Computed values

Q: What does r2SCAN give for cadmium incorporated on the aluminum sublattice (site 3 of 3) in Al6TaTi [Cmmm, No. 65] (doped at 1 in 24, biaxially strained by +1.5% in the (001) plane (tetragonal {110}))?
A: The near-Fermi-level density of states (DOS, window half-width ≈ 0.4 eV) is 0.319 states/eV per atom.

Q: What does LDA give for neutral interstitial fluorine in α-AlF3 (Al-rich environment, 32 atoms per supercell) (remark: doubtful: it includes the strain energy of another functional's geometry)?
A: The defect formation energy is 6.39 eV.

Q: What does PBEsol give for Si5CGe4 (100) [Imm2, No. 44] (3.7-Å-thick slab)?
A: The electron affinity χ is 4.37 eV.

Q: What does PBE0+D3(BJ)-ATM give for VNbO5 (010) [Cm, No. 8] (9.2-Å-thick slab)?
A: The electron affinity χ is 4.20 eV.

Task: estimate the PBEsol result for a nanosheet of ReMoW2Se4S4.
Answer: ΔEf -0.63 eV atom⁻¹

Q: What does PBE+D3 give for neutral antisite sodium on the lithium sublattice in Ag2NaLiO2 [C2/c, No. 15] (24-site supercell, all Δμ = 0 relative to the elemental phases) (remark: doubtful: it includes the strain energy of another functional's geometry)?
A: The defect formation energy is 0.56 eV.

Task: estimate the PBE result for wurtzite GaP.
Answer: lattice constant a 3.882 angstrom, lattice parameter c 6.396 angstrom, mass per unit volume 4.007 g/cc, average nearest-neighbor distance 2.381 angstrom and average nearest-neighbor distance around P (CN = 4) 2.384 angstrom
In the lab, GaP (P63mc) shows a = 3.842, c = 6.335 Å (nanostructure, synchrotron X-ray diffraction). In the lab, GaP (cubic, F-43m) shows a density of 4.138 g/cm³ (300 K).

Q: What does PBE give for LuF3 (0001) [P-3c1, No. 165] (6.8-Å-thick slab)?
A: The E_surf is 0.45 J m-2.

Task: estimate the HSEsol result for a neutral Ga vacancy in GaAl4Sb5 [R3m] (40-atom cell) (remark: doubtful: the moment doesn't fit the electron count, so bands are partly filled on this k-mesh).
Answer: calculated largest gap near EF 0.820 eV, calculated gap between the highest occupied and lowest unoccupied levels 0.000 eV, total magnetic moment per cell 1.25 μ_B and max. atomic spin moment ms 0.149 μ_B
Experiment gives Al0.8Ga0.2Sb (alloy, F-43m) a band gap of 1.49 eV (300 K, cast ingot, p-type 8.6e17 to 2.8e18 cm-3, optical).

Q: What does PBEsol give for Ca2Cl3F [Pn-3m] (remark: doubtful: the cell and its end members may not have kept one structure)?
A: The ΔE_mix vs. Fm-3m CaF2 and Fm-3m CaCl2 is 146.1 meV atom⁻¹.

Task: estimate the PBE result for MoTiSi4 (110) [F222, No. 22] (6.1-Å-thick slab).
Answer: work function Φ 4.24 eV

Q: What does PBE0@PBE give for a nanosheet of β-GaS (3 layers thick)?
A: The calculated E_gap is 3.25 eV.
As measured, GaS (hexagonal layered, P63/mmc) has an optical gap of 3.02 eV (few layers, film, 2 layers, UV-visible absorption spectroscopy).